## Rh5Ge3 (Cmmm, no. 65)
PET-OMat-S (machine-learned potential) results
remark: without LO-TO splitting
maximum zone-center phonon frequency (no LO-TO splitting): 287 cm^-1

## Cu2ZnSnSe3S (Cm, no. 8), in the unit cell of Cu2CdSnSe3S
r2SCAN results
remark: without LO-TO splitting
maximum zone-center phonon frequency (no LO-TO splitting): 281 cm^-1

## KHg2AlS4 (I222, no. 23)
PBEsol results
remark: without LO-TO splitting
maximum zone-center phonon frequency (no LO-TO splitting): 429 cm^-1

## SrZrP2O8 (P-3, no. 147)
PBEsol results
remark: without LO-TO splitting
maximum zone-center phonon frequency (no LO-TO splitting): 1187 cm^-1

## SrAgIn2Ge (I4mm, no. 107)
SevenNet-l3i5 (machine-learned potential) results
remark: without LO-TO splitting
maximum zone-center phonon frequency (no LO-TO splitting): 190 cm^-1

## Mn2GaGe (I4mm)
r2SCAN results
remark: without LO-TO splitting
maximum zone-center phonon frequency (no LO-TO splitting): 268 cm^-1

## BaCaZn2Ag2 (P-3m1, no. 164)
PBEsol results
remark: without LO-TO splitting
maximum zone-center phonon frequency (no LO-TO splitting): 188 cm^-1

## MgCdGe2As4 (I-4, no. 82), ε_[100] = +1%, uniaxial
r2SCAN results
remark: without LO-TO splitting
maximum zone-center phonon frequency (no LO-TO splitting): 293 cm^-1

## InAu2Bi (Pm, no. 6), pressurized to 8 GPa
MACE-MPA-0 (machine-learned potential) results
remark: doubtful: it relaxed to a cell whose proportions differ from the given one's by over 8%; without LO-TO splitting
maximum zone-center phonon frequency (no LO-TO splitting): 141 cm^-1

## ScCuNiSn (F-43m, no. 216)
PBEsol results
remark: without LO-TO splitting
maximum zone-center phonon frequency (no LO-TO splitting): 241 cm^-1

## Zn3IrAu2 (P4/mmm, no. 123)
MACE-MPA-0 (machine-learned potential) results
remark: without LO-TO splitting
maximum zone-center phonon frequency (no LO-TO splitting): 186 cm^-1

## rock-salt ZnTe (Fm-3m)
r2SCAN results
remark: without LO-TO splitting
maximum zone-center phonon frequency (no LO-TO splitting): 53 cm^-1
measured: ZnTe (zinc blende, F-43m): highest zone-centre phonon = 177 cm⁻¹ (single crystal, 300 K, off-resonance Raman)

## PdIn (Pm-3m, no. 221), ε_[111] = +1.5%, uniaxial
r2SCAN results
remark: without LO-TO splitting
maximum zone-center phonon frequency (no LO-TO splitting): 143 cm^-1

## F (Cmce, no. 64), pressurized to 1 GPa
r2SCAN+D3(BJ) results
remark: without LO-TO splitting
maximum zone-center phonon frequency (no LO-TO splitting): 1019 cm^-1

## Sn2TiS3Se3 (P3m1, no. 156), pressurized to 1 GPa
r2SCAN+rVV10 results
remark: without LO-TO splitting
maximum zone-center phonon frequency (no LO-TO splitting): 350 cm^-1

## PtAs2 (Pa-3)
PBEsol results
remark: without LO-TO splitting
maximum zone-center phonon frequency (no LO-TO splitting): 281 cm^-1

## SbAs3O4F4 (P1, no. 1)
rVV10 results
remark: without LO-TO splitting
maximum zone-center phonon frequency (no LO-TO splitting): 714 cm^-1

## Au2HgSnTeSe3 (Cm, no. 8)
PET-OMat-S (machine-learned potential) results
remark: without LO-TO splitting
maximum zone-center phonon frequency (no LO-TO splitting): 205 cm^-1

## MgCdHg2S4 (Cm)
PBEsol results
remark: without LO-TO splitting
maximum zone-center phonon frequency (no LO-TO splitting): 333 cm^-1

## BFCl2 (Cmcm, no. 63)
PET-OMat-S+D3(BJ) (machine-learned potential) results
remark: without LO-TO splitting
maximum zone-center phonon frequency (no LO-TO splitting): 1225 cm^-1

## HgAl2Se4 (P-42m)
PBEsol results
remark: without LO-TO splitting
maximum zone-center phonon frequency (no LO-TO splitting): 390 cm^-1

## HgTlAlSeTe3 (P1)
HSE06 results
remark: without LO-TO splitting
maximum zone-center phonon frequency (no LO-TO splitting): 344 cm^-1

## Ag2CdGeS4 (I-4, no. 82), biaxially strained by +2.25% in the (001) plane, cell otherwise fixed
PBEsol results
remark: without LO-TO splitting
maximum zone-center phonon frequency (no LO-TO splitting): 337 cm^-1

## CuTlO2 (R-3m, no. 166)
MACE-MPA-0 (machine-learned potential) results
remark: without LO-TO splitting
maximum zone-center phonon frequency (no LO-TO splitting): 515 cm^-1

## Mn2P (I4/mcm, no. 140), +3.6% [001]/[110] shear strain
r2SCAN results
remark: without LO-TO splitting
maximum zone-center phonon frequency (no LO-TO splitting): 506 cm^-1

## InS (Pnnm), +0.5% biaxial strain in the (001) plane
r2SCAN results
remark: without LO-TO splitting
maximum zone-center phonon frequency (no LO-TO splitting): 336 cm^-1
measured: unstrained InS (Pnnm): highest zone-centre phonon = 317.6 cm⁻¹ (single crystal, 300 K, Raman scattering)

## Ca3GaO (Pm-3m, no. 221), (001) plane strained biaxially by -0.8%
MACE-MPA-0 (machine-learned potential) results
remark: without LO-TO splitting
maximum zone-center phonon frequency (no LO-TO splitting): 277 cm^-1

## MgCd3S2Se2 (R3m, no. 160)
MACE-MPA-0 (machine-learned potential) results
remark: without LO-TO splitting
maximum zone-center phonon frequency (no LO-TO splitting): 285 cm^-1

## Li4SrP2 (R-3m, no. 166)
PBEsol results
remark: without LO-TO splitting
maximum zone-center phonon frequency (no LO-TO splitting): 457 cm^-1

## TiPdAl (P63/mmc, no. 194), (0001) plane strained biaxially by -1%
PBEsol results
remark: without LO-TO splitting
maximum zone-center phonon frequency (no LO-TO splitting): 329 cm^-1

## CsKPdGe2 (P-6m2, no. 187), (10-10) plane strained biaxially by +1%
PET-OMAD-S (machine-learned potential) results
remark: without LO-TO splitting
maximum zone-center phonon frequency (no LO-TO splitting): 357 cm^-1

## β-Mg2V2O7, (010) plane strained biaxially by -1%
PBEsol results
remark: without LO-TO splitting
maximum zone-center phonon frequency (no LO-TO splitting): 1029 cm^-1